First-principles data

At the PBE level, Sr2LaNbO6 [Pmm2] shows a theoretical band gap of 2.57 eV.

At the HSE06@PBE level, Pb3GeO4 [No. 8] (lattice fixed to that of Sn3GeO4) shows a theoretical band gap of 2.29 eV.

At the PBE level, Pb2SnHf3O9 [No. 164] shows a theoretical band gap of 2.19 eV.

At the HSE06 level, Cs2Cu2Br3Cl3 [No. 42] shows a theoretical band gap of 0.26 eV.

According to HSE06@PBE, Mg2SnSiO6 [No. 146] (uniaxially strained by +3% along [0001], zero transverse strain) has a theoretical band gap of 5.24 eV.

At the PBEsol level, 14H-SiC [No. 156] shows a theoretical band gap of 1.69 eV. Measurements on SiC (3C) find a band gap of 2.3 eV (indirect; same value listed for 0 K and room temperature).

At the PBE0 level, GeSc2Se2Te2 [No. 119] (biaxial ε∥ = +1.5%, (001) plane) (remark: doubtful: the step to a band edge, which was taken from another method's bands, may not hold here) shows a theoretical band gap of 1.49 eV.

At the HSE06@PBE level, NaSnN [P63mc] (-1% uniaxial strain along [0001]) shows a theoretical band gap of 1.76 eV.

According to PBE, Cs2SnBrI5 [No. 107] has a theoretical band gap of 0.31 eV. As measured, Cs2SnBrI5 (alloy, Fm-3m) has a band gap of 1.38 eV (film, optical absorption edge).

According to TPSS, rutile-type VF2 (biaxial ε∥ = +1%, (001) plane) has a theoretical band gap of 0.91 eV.

At the PBEsol level, AgCu2Sn [No. 216] (under 8 GPa pressure) shows a theoretical band gap of 0.00 eV.

At the rev-vdW-DF2 level, hcp Sr [No. 194] shows a theoretical band gap of 0.00 eV. Experimentally, Sr (phase not stated) has a band gap of 0 eV (metallic, no gap).

According to PBEsol, BAl4As3Sb2 [No. 160] has a theoretical band gap of 0.00 eV.

At the PBE level, YSc2AlN4 [No. 10] (uniaxial strain ε = -1.5% along [010]) shows a theoretical band gap of 0.24 eV.

At the revTPSS level, ordered PbS0.75Se0.25 [No. 47] (under biaxial strain of -3.6% in the (001) plane, other dimensions fixed) shows a theoretical band gap of 0.00 eV.

According to HSE06@PBE, PbGeSi4N8 [R3m] has a theoretical band gap of 2.22 eV.

According to optB88-vdW, FeCo4Ni [No. 156] (under biaxial strain of +1% in the (0001) plane, other dimensions fixed) has a theoretical band gap of 0.00 eV.

According to r2SCAN, NaSr2CBr [No. 99] has a theoretical band gap of 0.00 eV.

According to PBE, Ba2SnTiO6 [No. 123] (under 8 GPa pressure) has a theoretical band gap of 2.67 eV.

At the HSE06 level, rhombohedral Al4C3 (biaxial ε∥ = +4.5%, (0001) plane) shows a theoretical band gap of 1.97 eV. Experiment gives unstrained Al4C3 (R-3m) a band gap of 3.0 eV (approximate value).

According to PBE, CaMnBi2 [No. 119] (uniaxial strain ε = +1.5% along [100]) has a theoretical band gap of 0.00 eV. Experimentally, unstrained CaMnBi2 (P4/nmm) has a band gap of 0 eV (a metal, no gap).

At the PBEsol level, ordered PbS0.5Te0.5 [No. 129] (under 3 GPa pressure) shows a theoretical band gap of 0.00 eV.

According to GW (G0W0 from PBE), SiC7 [No. 215] (biaxial ε∥ = +1.6%, (001) plane) has a theoretical band gap of 3.37 eV.

According to TPSS, SnSi6Ge7 [No. 160] (uniaxial strain ε = +2% along [0001]) has a theoretical band gap of 0.00 eV.

According to GFN1-xTB (tight binding), Chevrel-phase LiMo6Se8 (uniaxial strain ε = +2% along [1-100]) has a theoretical band gap of 0.00 eV. Experimentally, unstrained LiMo6Se8 (R-3) has a band gap of 0 eV (a metal, no gap).

At the PBE level, AuSbO2 [No. 166] (under 10 GPa pressure) shows a theoretical band gap of 0.00 eV.

At the PBE level, Mg2CdZnO4 [P4/mmm] (at 12 GPa) shows a theoretical band gap of 0.29 eV.

At the GW (G0W0 from PBE) level, WSSe [No. 187] (remark: doubtful) shows a theoretical band gap of 1.25 eV. Measurements on WSSe (P3m1) find an optical gap of 1.84 eV (film, 1 layer, photoluminescence band centre).

At the HSE06@PBE level, Hf3Zr3N4O6 [No. 8] (under +2.25% shear between [001] and [100]) shows a theoretical band gap of 4.21 eV.

At the revTPSS level, ordered Nb0.25Ta0.75Si [No. 47] shows a theoretical band gap of 0.00 eV.

At the HSE06@PBE level, BiSbSeTe2 [R3m] (+2.4% uniaxial strain along [0001]) shows a theoretical band gap of 0.21 eV.

At the SCAN level, AgIn [No. 156] (uniaxial strain ε = +0.8% along [0001]) shows a theoretical band gap of 0.00 eV.